{"compound": "W2V2S7Se", "space_group": "Pm", "method": "PBE+D3(BJ)", "remark": "doubtful", "DOS near EF (about ±0.4 eV) [states/eV per atom]": 0.445}
{"compound": "(001)-oriented B1 TiC surface", "system": "8.7 Å film", "method": "DFT-PBE", "calculated bandgap energy [eV]": 0.0}
{"compound": "CoPtNi2Si4", "space_group": "Pm", "method": "DFT-PBEsol", "heat of formation [eV/atom]": -0.6}
{"compound": "hexagonal GaTe", "system": "2D sheet, 2 layers", "method": "PBE+D3(BJ)", "calculated bandgap energy [eV]": 0.8, "measured": "GaTe (P63/mmc): smallest direct gap 1.45 eV (film, optical transmission)"}
{"compound": "Sc2PCl2I", "system": "Se substituting for I in a sheet, 1 in 4", "method": "DFT-PBEsol", "a-axis lattice constant [Å]": 3.625, "lattice constant b [Å]": 7.094, "height difference Δz between the highest and lowest atoms [Å]": 8.962, "average distance from the dopant site to its 3 nearest neighbors [Å]": 2.633, "areal strain based on area per atom [%]": -3.889}
{"compound": "(10-10)-oriented GaN surface", "system": "8.4 Å film", "method": "MACE-MPA-0 (machine-learned potential)", "specific surface energy [J m⁻²]": 1.5}
{"compound": "(11-20)-oriented Au3AgIn surface", "space_group": "P3m1", "system": "6.9 Å film", "method": "DFT-r2SCAN", "work function [eV]": 4.6}
{"compound": "SnGeRhVTe6", "system": "2D sheet", "method": "PET-OMat-S (machine-learned potential)", "heat of formation [eV/atom]": -0.2}
{"compound": "Y3In2Al2GaN8", "space_group": "Cm", "method": "PBE0@PBE", "calculated bandgap energy [eV]": 3.1}
{"compound": "SiO2", "system": "(110) thin film, about 12 Å thick, with S for the outermost O", "method": "DFT-PBEsol", "average nearest-neighbor distance ⟨dNN⟩ [Å]": 1.789, "height difference Δz between the highest and lowest atoms [Å]": 12.53, "distance from a substituted site to the nearest host atom in the film [Å]": 2.094}
{"compound": "CrBr3", "space_group": "R-3", "system": "sheet, 1 layer", "method": "DFT (LDA)", "ionization energy [eV]": 6.3}
{"compound": "A15 Mo3Ge", "space_group": "Pm-3n", "system": "Sn dopant on a Ge site (Sn_Ge), 1 in 8", "method": "DFT-r2SCAN", "a-axis lattice constant [Å]": 4.961, "average distance from the dopant site to its 12 nearest neighbors [Å]": 2.827, "change in average atomic volume [%]": 1.289}
{"compound": "WMoSe2Te2", "space_group": "Cm", "system": "2D sheet, 1 layer", "method": "rev-vdW-DF2", "electron affinity (EA) [eV]": 3.8}
{"compound": "6H-ZnS", "system": "neutral Zn self-interstitial (Zn_i), 36-atom cell", "method": "PBE0@PBE", "calculated largest spacing between adjacent energy levels near the Fermi level [eV]": 1.863, "calculated E_LUMO − E_HOMO [eV]": 1.783, "measured": "undoped ZnS (6H, P63mc): band gap 3.84 eV"}
{"compound": "Zr2TaRuO8", "space_group": "Imm2", "method": "SevenNet-0 (machine-learned potential)", "remark": "doubtful: the cell and its end members may not have kept one structure", "ZrRuO4–ZrTaO4 mixing energy (I41md endmembers as reference) [meV atom⁻¹]": -100.1}
{"compound": "L12 Pt3Ni", "space_group": "Pm-3m", "method": "DFT-PBE", "remark": "not the ground state", "calculated bandgap energy [eV]": 0.0}
{"compound": "GeSi2N4", "space_group": "P21/m", "method": "DFT (LDA)", "remark": "doubtful: it includes the strain energy of another functional's geometry", "heat of formation [eV/atom]": -1.0}
{"compound": "HfSiC2", "space_group": "R3m", "system": "(11-20) surface, 9.9 Å film", "method": "PET-MAD-S 1.6 (machine-learned potential)", "specific surface energy [J m⁻²]": 1.5}
{"compound": "ZrSnS4", "space_group": "P2/m", "system": "sheet, 2 layers", "method": "SevenNet-0+D3(BJ) (machine-learned potential)", "energy of cleavage [J m⁻²]": 0.4}
{"compound": "InBAsP", "space_group": "I212121", "method": "DFT-PBE", "heat of formation [eV/atom]": 0.1}
{"compound": "CoCrSi2", "space_group": "P21", "system": "(100) surface, 13.7 Å film", "method": "DFT-PBE", "DOS near EF (about ±0.2 eV) [states/eV per atom]": 0.787, "spin polarization around the Fermi energy [%]": 5.63, "largest single-site spin moment (m_max) [μB]": 1.419}
{"compound": "In2Al2P3Sb", "space_group": "Pm", "system": "As dopant on a P site (As_P) (site 2 of 3), 1 in 12", "method": "HSE06@PBE", "calculated largest spacing between adjacent energy levels near the Fermi level [eV]": 1.374, "calculated E_LUMO − E_HOMO [eV]": 1.374}
{"compound": "NiFe", "system": "(001) thin film, about 8 Å thick ({311} on the underlying cubic axes)", "method": "DFT-PBEsol", "work function [eV]": 4.3}
{"compound": "Li4CdP2", "space_group": "R-3m", "method": "DFT-r2SCAN", "conduction-band effective mass [m₀]": 0.54}